Computed values

When Al5Sb4P (I-4, No. 82) is calculated with r2SCAN+rVV10, the volume is 27.1 Å³ per atom. When CuNi2PtO5 (Cmmm, No. 65) is calculated with r2SCAN+U, the volume is 10.5 Å³ per atom. When InGe3N3 (P63mc, No. 186) is calculated with r²SCAN, the volume is 14.0 Å³ per atom. We ran HSE06+D3 on HfSbSiSe6 (C2/m, No. 12) and found that its volume is 25.2 Å³ per atom. When Nb2MoZn6 (I4/mmm, No. 139) is calculated with r²SCAN, the volume is 14.8 Å³ per atom. When In2TeS4 (I4/m, No. 87) is calculated with r2SCAN+rVV10, the volume is 25.6 Å³ per atom. We ran r²SCAN on Cr3SiP2 (Pnma, No. 62) and found that its volume is 13.9 Å³ per atom. We ran r2SCAN+rVV10 on Sb4Se5S (P21/m, No. 11) and found that its volume is 27.5 Å³ per atom. We ran r²SCAN on K3TlTi2Nb2Te8 (P-3m1, No. 164) and found that its volume is 29.1 Å³ per atom. When CeTiGe2 (P21/m, No. 11) is calculated with r²SCAN, the volume is 21.2 Å³ per atom. When Ag3Sn6As (Pm, No. 6) is calculated with r²SCAN, the volume is 28.5 Å³ per atom. We ran r2SCAN+rVV10 on Bi (I-43d, No. 220) (spin-restricted) and found that its volume is 31.5 Å³ per atom. In the lab, Bi (R-3m) shows a volume of 35.07 Å³/atom (78 K, diffraction). We ran r²SCAN on pseudobrookite-type Ga2TiO5 and found that its volume is 11.1 Å³ per atom. When TaOsC (P4/nmm, No. 129) is calculated with r²SCAN, the volume is 12.2 Å³ per atom. We ran r²SCAN on BaRuF6 (R-3, No. 148) and found that its volume is 14.2 Å³ per atom. We ran LAK on NaMgP (P4/nmm, No. 129) and found that its volume is 20.9 Å³ per atom. When Ta3C2 (R-3m, No. 166) is calculated with r²SCAN, the volume is 12.7 Å³ per atom. We ran r2SCAN+U on KFeF4 (Pnma, No. 62) and found that its volume is 15.1 Å³ per atom. Experimentally, KFeF4 (Pmn21) has a volume of 15.11 Å³/atom (diffraction). When Ag2Zn3SiAs4 (P1, No. 1) is calculated with r2SCAN+rVV10, the volume is 20.6 Å³ per atom. We ran r²SCAN on CrNiC (Pbcm, No. 57) and found that its volume is 9.4 Å³ per atom. We ran r²SCAN on Sc5InN4 (P63/mmc, No. 194) (spin-restricted) and found that its volume is 13.6 Å³ per atom. When Zn4MoN4 (P21) is calculated with r²SCAN, the volume is 12.7 Å³ per atom. When Sn2GeO4 (Pbam, No. 55) is calculated with r2SCAN+rVV10, the volume is 15.6 Å³ per atom. When Mn2Hf3MoN3 (Cmme, No. 67) is calculated with r²SCAN, the volume is 12.7 Å³ per atom.